Simulation summary

At the rVV10 level, tetragonal Ni8CO (P4/mmm) (no spin) (remark: doubtful: it includes the strain energy of another functional's geometry) shows an E − E(FM start) of 8.41 meV per Ni atom.
According to r2SCAN, antiperovskite Ca3PbO (Pm-3m) has a calculated lowest direct bandgap of 0.201 eV.
According to PBE, RuPd3 (P-6m2) (at 2 GPa) has a calculated band-gap energy of 0.00 eV.
According to PBEsol, rhombohedral ordered Sn0.25Ge0.75 (R3m) (-0.5% uniaxial strain along [11-20]) has a density of states N(E) averaged over approximately EF ± 0.2 eV of 0.065 states/eV per atom, a strain energy per atom of 0.184 meV/atom and a uniaxial stress (tension positive) of -0.435 GPa.
At the PET-OMAD-S+D3(BJ) (machine-learned potential) level, trigonal elemental selenium (P3_221) shows a mean atomic volume of 22.4 Å3/atom. In the lab, it shows a volume of 27.10 Å³/atom (diffraction).
At the PET-MAD-S 1.6 (machine-learned potential) level, Li2SbVO6 (R-3) shows a lowest ω_opt(Γ) (< 0 if imaginary) of 150.3 cm-1.
According to PBEsol, orthorhombic Hf2Au2Rb2PN3 (Fmm2) (remark: doubtful) has an enthalpy of formation of -0.55 eV atom⁻¹.
At the MACE-MPA-0 (machine-learned potential) level, tetragonal Al2YTiO6 (P4/mmm) shows a lowest ω_opt(Γ) (< 0 if imaginary) of -283.9 cm-1.
At the PBEsol level, rhombohedral Ga2NAs (R3m) (+1.5% shear strain between [11-20] and [0001]) shows a density of states N(E) averaged over approximately EF ± 0.2 eV of 0.142 states/eV per atom, a strain energy per atom of 0.474 meV/atom and a shear component of the stress tensor of 0.594 GPa.
At the PBEsol level, TlAlSb2 (P-4m2) shows a lowest ω_opt(Γ) (< 0 if imaginary) of 34.48 cm-1.
At the GW (G0W0@PBE) level, half-Heusler titanium cobalt antimonide (at 2 GPa) shows a calculated lowest direct bandgap of 2.034 eV.
At the LDA level, dhcp Al (P63/mmc) (started as P63/mmc) shows a mean atomic volume of 15.8 Å3/atom. In the lab, Al (Fm-3m) shows a volume of 16.60 Å³/atom (diffraction).
At the MACE-MPA-0 (machine-learned potential) level, orthorhombic Ba2OCl2 (Ibam) shows an enthalpy of formation of -2.70 eV atom⁻¹.
At the PBEsol level, PbTi2SnO6 (P4mm) (+0.75% biaxial strain in the (110) plane) (remark: doubtful) shows an electron band mass of 0.92 m_0.
At the PBEsol level, orthorhombic AuIrGe2 (Pmn2_1) shows a density of states N(E) averaged over approximately EF ± 0.2 eV of 0.321 states/eV per atom.
At the MACE-MPA-0 (machine-learned potential) level, cubic RbS4I (F-43m) (remark: without LO-TO splitting) shows a highest optical phonon frequency at Γ of 289 cm-1.
According to r2SCAN, monoclinic Al9NbTi2 (C2/m) has a mean atomic volume of 15.7 Å3/atom.
According to PBEsol, tetragonal HfSrSb2Te2 (P4mm) (-2.25% biaxial strain in the (100) plane) has a lowest ω_opt(Γ) (< 0 if imaginary) of 49.70 cm-1.
At the PBE level, trigonal Al3Ga2ScN6 (P3m1) shows a calculated band-gap energy of 2.73 eV.
At the PBEsol level, tetragonal Ni2Fe (I4/mmm) (on the lattice of PtNi2) shows a density of states N(E) averaged over approximately EF ± 0.2 eV of 0.938 states/eV per atom, an average vF of 3.238 10⁵ m/s, a spin polarization near EF of -60.12 %, a maximum site-projected spin moment of 2.764 μB, a directionally averaged bare plasma frequency of 5.908 eV and a free-carrier plasma energy in the ab plane of 6.237 eV.
According to MACE-MPA-0 (machine-learned potential), tetragonal elemental iron (Fe) (I4/mmm) (+2.4% uniaxial strain along [001], other dimensions held) has a highest Gamma-point phonon wavenumber of the calculated cell of 110.8 cm-1.
At the PBEsol level, hexagonal ordered Ni2Si0.5Ge0.5 (P-6m2) shows a ρ of 8.415 g cm⁻³, a mean NN distance of 2.324 Å, an a of 3.923 Å, a length of lattice vector c of 4.968 Å and a mean distance between the Ni site and its first-shell neighbors of 2.529 Å.
At the WC level, tetragonal PtCoFe (I4mm) (on the lattice of FeCoNi) shows a density of states N(E) averaged over approximately EF ± 0.2 eV of 1.533 states/eV per atom, an average vF of 2.875 10⁵ m/s, a spin polarization near EF of 33.12 % and a maximum site-projected spin moment of 1.565 μB.
According to MACE-MPA-0 (machine-learned potential), trigonal ordered Ga0.875Al0.125N (P3m1) (+1% biaxial strain in the (0001) plane) has a mean atomic volume of 11.8 Å3/atom.
According to optB88-vdW, trigonal Pb2SeCTe5 (P3m1) has a mean atomic volume of 31.0 Å3/atom.
According to PET-OMat-S (machine-learned potential), orthorhombic lithium iron(II) phosphate (LiFePO4) (Fdd2) has a ΔE relative to Pnma of 48.29 meV/atom.
According to LDA, spinel cobalt ferrite (remark: doubtful: the run may have ended in a false, metastable or unconverged electronic or spin state) has a density of states N(E) averaged over approximately EF ± 0.4 eV of 1.142 states/eV per atom, a spin polarization near EF of -78.38 % and a maximum site-projected spin moment of 2.118 μB.
At the r2SCAN level, a two-dimensional (2D) nanosheet of ordered Hf0.5Ti0.5STe0.25Se0.75 (+1.5% uniaxial strain along a shortest lattice vector, other dimensions held) (remark: doubtful) shows an E_vac − E_CBM of 5.40 eV.
According to vdW-DF-cx, orthorhombic AgNaH2O2 (Pma2) has an electron band mass of 0.64 m_0.
At the LDA level, Fe2CoNi (P4/mmm) (+1% biaxial strain in the (001) plane, other dimensions held) shows a density of states N(E) averaged over approximately EF ± 0.2 eV of 1.574 states/eV per atom, an average vF of 2.135 10⁵ m/s, a spin polarization near EF of 39.00 %, a maximum site-projected spin moment of 1.805 μB and a strain energy per atom of 3.316 meV/atom.
According to PET-OMat-S (machine-learned potential), monoclinic ordered Ga0.4Al0.6Sb (Cm) (-4.5% biaxial strain in the (001) plane) has a mean atomic volume of 28.5 Å3/atom.
At the LDA level, tetragonal Cu2AuTi (P4/mmm) (-3% biaxial strain in the (001) plane) shows a density of states N(E) averaged over approximately EF ± 0.2 eV of 0.946 states/eV per atom and a maximum site-projected spin moment of 0.000 μB.